Simulation summary

Q: What does GGA-PBEsol give for orthorhombic Ru2PdAl3 (Cmmm, no. 65)?
A: The polycrystalline longitudinal elastic wave velocity vl is 6.708 km/s, the polycrystalline shear wave velocity is 3.831 km/s and the θD^el is 534.3 K.

Task: estimate the r²SCAN result for rhombohedral BeHgCd2S4 (R3m, no. 160) (remark: doubtful).
Answer: mean electronic dielectric constant ε∞ 6.076 and orientationally averaged refractive index in the long-wavelength limit 2.465

Task: estimate the SevenNet-0 (machine-learned potential) result for monoclinic GaAlAs2Sb4 (Cm, no. 8) (remark: without LO-TO splitting).
Answer: top zone-centre optical mode 204 cm-1

Q: What does r²SCAN give for cubic LiCa4B3N6 (Im-3m, no. 229)?
A: The computed direct gap Eg,dir is 3.539 eV.

Q: What does GGA-PBEsol give for monoclinic Au2InAlS2Se2 (C2, no. 5) (-3% biaxial strain parallel to (010), zero out-of-plane strain) (remark: without LO-TO splitting)?
A: The top zone-centre optical mode is 471 cm-1.

Task: estimate the r²SCAN result for trigonal ScInGa2N4 (P3m1, no. 156) (under 4.5 GPa).
Answer: lowest optical phonon frequency at Γ (imaginary shown as negative) 75.59 cm-1, lattice thermal conductivity (κxx + κyy + κzz)/3 at 300 K 54.52 W m⁻¹ K⁻¹, lattice thermal conductivity κ⊥ (normal to c) at 300 K 67.51 W m⁻¹ K⁻¹, c-axis κ_lat at 300 K 28.55 W m⁻¹ K⁻¹ and average lattice thermal conductivity of the isotopically pure crystal at 300 K 57.04 W m⁻¹ K⁻¹

Task: estimate the r²SCAN result for tetragonal GdTaSbO (P4/nmm, no. 129).
Answer: magnetic moment 1.70 Bohr magnetons per atom

Task: estimate the r2SCAN+rVV10 result for ZrCo2P2 (P-3m1) (at 1.5 GPa).
Answer: average volume per atom 13.7 Å³ per atom

Q: What does HISS+SOC give for cubic PtIn4 (Pm-3m, no. 221)?
A: The computed energy gap is 0.00 eV.

Task: estimate the GGA-PBEsol result for CaRhZn (Imma).
Answer: polycrystalline longitudinal elastic wave velocity vl 4.734 km/s, polycrystalline shear wave velocity 2.421 km/s and θD^el 310.9 K

Q: What does r²SCAN give for rhombohedral Ba4SSe3 (R-3m, no. 166)?
A: The formation energy from the elements is -2.40 eV per atom.

Q: What does r2SCAN+SOC give for NbWCN (Amm2)?
A: The average DOS within approximately ±0.2 eV of the Fermi level is 0.111 states/eV per atom.

Task: estimate the rSCAN result for cubic MgSc2Al (Fm-3m, no. 225) (lattice parameters set to MgY2Al values).
Answer: computed energy gap 0.00 eV

Task: estimate the sX-LDA result for tetragonal CsHI2 (I4/mcm, no. 140).
Answer: computed direct gap Eg,dir 4.344 eV and hole eff. mass (directional harmonic avg.) 0.781 m_0

Q: What does WC give for tetragonal MgZnS2 (P-4m2, no. 115) (remark: doubtful: it includes the strain energy of another functional's geometry)?
A: The energy relative to the R3m phase is -4.04 meV/atom.

Q: What does r2SCAN+SOC give for tetragonal PtNi2Ga (P4/mmm, no. 123)?
A: The average DOS within approximately ±0.2 eV of the Fermi level is 0.546 states/eV per atom, the largest local magnetic moment (spin contribution) is 0.477 μ_B and the maximum absolute site-resolved orbital moment m_orb is 0.022 μ_B.

Task: estimate the GGA-PBEsol result for tetragonal Al3CoNi2 (P4/mmm, no. 123).
Answer: computed energy gap 0.00 eV

Task: estimate the OFR2 result for AgCu5Sn2 (Amm2) (remark: doubtful: it includes the strain energy of another functional's geometry).
Answer: formation energy from the elements 0.06 eV per atom

Q: What does r²SCAN give for tetragonal Al4C2SSe (I-4, no. 82)?
A: The C13 is 87.90 GPa, the C33 is 172.4 GPa, the C44 is 100.6 GPa, the Poisson's ratio (Hill) is 0.244, the polycrystalline longitudinal elastic wave velocity vl is 8.149 km/s and the polycrystalline shear wave velocity is 4.744 km/s.

Task: estimate the Stillinger-Weber (force field) result for rhombohedral Cd2Zn3SSe4 (R3m, no. 160) (-1.5% biaxial strain parallel to (11-20)).
Answer: average volume per atom 23.6 Å³ per atom

Q: What does GGA-PBEsol give for triclinic NaAgHgGeSSe3 (P1, no. 1)?
A: The bulk modulus K is 30 GPa.

Q: What does r²SCAN give for monoclinic Ca4MgCdPd4 (C2/m, no. 12)?
A: The calculated density is 5.305 g/cm³, the mean distance to the closest neighbouring atom is 2.823 Å, the lattice parameter a is 7.349 Å, the cell length b is 8.724 Å, the lattice constant c is 7.357 Å and the lattice angle β of the conventional cell is 106.4 °.

Task: estimate the GGA-PBEsol result for rhombohedral TiCrC2 (R3m, no. 160) (lattice parameters set to TiMoC2 values).
Answer: lowest optical phonon frequency at Γ (imaginary shown as negative) 216.8 cm-1

Q: What does evGW@r2SCAN give for orthorhombic Ga3AlAs4 (Amm2, no. 38)?
A: The computed energy gap is 1.91 eV.
Measurements on Ga0.75Al0.25As (alloy, F-43m) find a band gap of 1.81 eV (film, 300 K, direct, reflectivity).

Q: What does GGA-PBEsol give for rhombohedral MgBe2Zn2Se5 (R3m, no. 160)?
A: The θD^el is 298.9 K.

Task: estimate the HSE result for cubic Cu3PSe4 (P-43m, no. 215).
Answer: bulk modulus K 64 GPa

Task: estimate the PET-OMat-S (machine-learned potential) result for rhombohedral Cu4Ni2Sn3Sb3 (R32, no. 155).
Answer: average volume per atom 18.7 Å³ per atom

Q: What does HSE give for trigonal LiIrTe2 (P-3m1, no. 164) (sheared by +2.25% between the [11-20] and [1-100] axes)?
A: The computed direct gap Eg,dir is 1.014 eV, the strain-induced change in total energy is 1.932 meV/atom and the τ is 1.268 GPa.

Task: estimate the RPA@r2SCAN result for NaPN2 (Fd-3m) (remark: doubtful: it includes the strain energy of another functional's geometry).
Answer: formation energy from the elements -0.36 eV per atom

Q: What does GGA-PBEsol give for orthorhombic CdZn4S4Se (Imm2, no. 44)?
A: The average volume per atom is 20.8 Å³ per atom.

Q: What does GW (G0W0@r2SCAN) give for SrTiN2 (R-3m) (on the lattice of SrHfN2)?
A: The computed energy gap is 0.57 eV.
In experiments on unstrained SrTiN2 (P4/nmm), the band gap is 1.63 eV (polycrystal, optical absorption edge).

Q: What does r²SCAN give for tetragonal IrPd3 (I4/mmm, no. 139)?
A: The calculated density is 14.51 g/cm³, the mean distance to the closest neighbouring atom is 2.738 Å, the lattice parameter a is 3.906 Å, the lattice constant c is 7.674 Å and the Pd-site bond length averaged over the 12 nearest neighbours is 2.746 Å.